DFT results

We ran PBEsol on Lu2S2O6ClF (Pm) and found that its Hill shear modulus is 20.22 GPa, its Hill Young's modulus E_H is 52.96 GPa, its frequency of the highest optical mode at Γ in the computed cell is 1028 1/cm, its Poisson's ratio ν_H in the Hill approximation is 0.309, its longitudinal sound speed in the polycrystalline material is 4.059 km/s and its aggregate shear-wave velocity V_S is 2.132 km/s. When B5P2AsSb2 (R3m) is calculated with PBEsol, the wavenumber of the lowest-lying optical phonon at the Brillouin zone centre (negative if imaginary) is 74.04 1/cm. We ran PET-OMAD-S+D3(BJ) (machine-learned potential) on AgAuCl4 (C2/c) (-2% biaxial strain in the (001) plane) and found that its strain energy E_s is 1.297 meV per atom and its mean biaxial stress (tension positive) is -0.493 GPa. When KCa₂TaO₅ (Immm) is calculated with HSE06, the calculated electronic band gap is 4.78 eV. When NbIrPb (F4̄3m) is calculated with PBE0+SOC, the wavenumber of the lowest-lying optical phonon at the Brillouin zone centre (negative if imaginary) is 162.3 1/cm. When InGa₃TeSeS₂ (Cm) is calculated with HSE06+D3(BJ), the average volume per atom is 25.0 A^3/atom. When Mg2YIn5O2 (I4/mmm) is calculated with HSE06, the ΔH_f is -0.49 eV per atom. When Ba₃O₂S (P3̄m1) is calculated with r²SCAN, the reciprocal of the direction-averaged inverse hole effective mass is 0.945 m_e. When TiPt6Pd (P4/mmm) (+1% biaxial strain in the (001) plane) is calculated with PBEsol (remark: without LO-TO splitting), the maximum zone-center phonon frequency (no LO-TO splitting) is 198 1/cm. We ran PET-OMat-S (machine-learned potential) on TaNiP (P6̄m2) and found that its incompressibility is 236 GPa. When Pd (Fm-3m) (-1.5% biaxial strain in the (111) plane) is calculated with PBEsol+DMFT, the largest screened d-shell local moment in the paramagnetic phase is 0.136 μB, the largest instantaneous d-shell magnetic moment is 0.741 μB and the quasi-particle mass in units of the bare band mass is 1.294. We ran PBEsol on NbW (Pm3̄m) and found that its average volume per atom is 16.5 A^3/atom. We ran PBEsol on NbTi3C2 (Pm) and found that its ρ(300 K) is 29.2 μΩ-cm. We ran r²SCAN on Sc₄Zr₂Al₂ON (I4/mmm) and found that its electronic density of states near the Fermi level (within about 0.2 eV) is 0.650 states/eV per atom, its Hill shear modulus is 71.77 GPa, its Hill Young's modulus E_H is 180.4 GPa, its C11 is 235.9 GPa, its C12 is 60.16 GPa and its C13 is 75.86 GPa. When BaAuZn₂Si (I4mm) is calculated with PBEsol (remark: without LO-TO splitting), the maximum zone-center phonon frequency (no LO-TO splitting) is 263 1/cm. We ran HSE12 on Zn₂Ga₂O₅ (R3m) and found that its average volume per atom is 10.8 A^3/atom. When HfSn₂ (I4/mcm) is calculated with r2SCAN+D3(BJ)+SOC, the average volume per atom is 25.1 A^3/atom. When TiHfN₂ (R3̄m) is calculated with r²SCAN, the average volume per atom is 10.6 A^3/atom. We ran r2SCAN+D3(BJ) on LaNbSe4 (P2/c) and found that its reciprocal of the direction-averaged inverse hole effective mass is 0.438 m_e. When WC-type tantalum(IV) carbide (sheared by +1.12% between the [112̄0] and [11̄00] axes) is calculated with r²SCAN, the wavenumber of the lowest-lying optical phonon at the Brillouin zone centre (negative if imaginary) is 484.3 1/cm. We ran HSE06+D3(BJ) on Ti₂SSe₂Te (P3m1) and found that its incompressibility is 46 GPa. When Ta₂V₂CN (P3m1) (cell parameters taken from Ta₂Nb₂CN) is calculated with r2SCAN+SOC, the electronic density of states near the Fermi level (within about 0.2 eV) is 0.547 states/eV per atom. We ran rev-vdW-DF2 on iron disilicide (FeSi₂) (P4/mmm) (-0.8% biaxial strain parallel to (001)) and found that its electronic density of states near the Fermi level (within about 0.2 eV) is 0.400 states/eV per atom, its mean magnitude of the group velocity on the Fermi surface is 2.545 10⁵ m/s, its strain energy E_s is 1.984 meV per atom and its mean biaxial stress (tension positive) is -3.087 GPa. We ran r²SCAN on HfV₂C₂ (R3̄m) and found that its electronic density of states near the Fermi level (within about 0.2 eV) is 0.382 states/eV per atom, its direction-averaged Drude plasma frequency is 3.404 eV, its ħω_p,ab is 3.543 eV, its Drude plasma frequency for light polarized along c is 3.106 eV, its ρ × λ (directional average) is 19.00 10⁻¹⁶ Ω m² and its resistivity–mean free path product in the basal plane is 17.87 10⁻¹⁶ Ω m². When Hf3Ti6CN2 (C2/m) is calculated with PET-OMat-S (machine-learned potential), the elastic-constant Debye temperature T_D is 405.0 K. We ran PBEsol on Mg₄InSn (P4/mmm) and found that its ΔH_f is -0.11 eV per atom. When Ti₂V₃Pd (R3̄m) is calculated with PBEsol, the wavenumber of the lowest-lying optical phonon at the Brillouin zone centre (negative if imaginary) is 152.8 1/cm. When plumbous oxide (PbO) (Fm3̄m) is calculated with HISS+SOC, the average volume per atom is 17.3 A^3/atom. When PbO (P4/nmm) is measured, the volume is 19.68 Å³/atom (77 K, diffraction). When Ni2Au (I4/mmm) is calculated with r²SCAN, the wavenumber of the lowest-lying optical phonon at the Brillouin zone centre (negative if imaginary) is 116.3 1/cm. We ran optB88-vdW on IrCoSi₂ (Pmn2₁) and found that its ΔH_f is -0.52 eV per atom. When RuRh₃Al₄ (Pmmm) is calculated with SevenNet-l3i5 (machine-learned potential), the average volume per atom is 13.5 A^3/atom. We ran LDA on rhombohedral Bi2Te3 (R-3m) (+3% uniaxial strain along [11-20]) (remark: doubtful: the gap is so narrow that the bands may be crossed or inverted) and found that its calculated electronic band gap is 0.03 eV. In the lab, unstrained Bi2Te3 (rhombohedral tetradymite, R-3m) shows a band gap of 0.13 eV (earlier experiments).